half-Heusler AuScSn (space group F-43m) / HSE06 / calculated smallest valence-to-conduction band gap at the same k-point: 1.730 eV
C₂O₄Pb (space group P-1), +0.5% isotropic strain within the (001) plane / rev-vdW-DF2 / strain-induced change in total energy: 0.018 meV per atom / avg. in-plane stress (+ = tension): 0.265 GPa
indium gallium aluminum nitride InGa₃Al₂N₆ (space group P3m1), (0001)-plane biaxial strain: +2.25%, cell clamped out of plane / PBE / calculated band gap: 1.02 eV
iron oxide FeO (space group P4₂/mmc) / PBEsol (remark: not the ground state) / average DOS within approximately ±0.2 eV of the Fermi level: 0.956 states/eV per atom / degree of spin polarisation around EF: -64.92 % / maximum atom-resolved spin moment: 2.068 μ_B [measured: FeO (Fm-3m): ordered moment 4.03 μB (for Fe, for the composition Fe₀.₉₉O, at 8 K, by neutron diffraction, on a powder)]
Pb₂SSe (space group P4/mmm) / PET-OMat-S (machine-learned potential) / bulk modulus B: 51 GPa
Ag₂MgO₄Si (space group P-3m1) / PBE / volume per atom: 14.0 Å^3/atom
As₃Ga₃InP (space group Pm) / PBEsol / volume per atom: 23.3 Å^3/atom
YNbO4 (space group Cmmm), at 2.5 GPa / PBE / maximum first-shell Y–neighbour separation r_max: 2.290 Å / relative volume variation: -1.482 %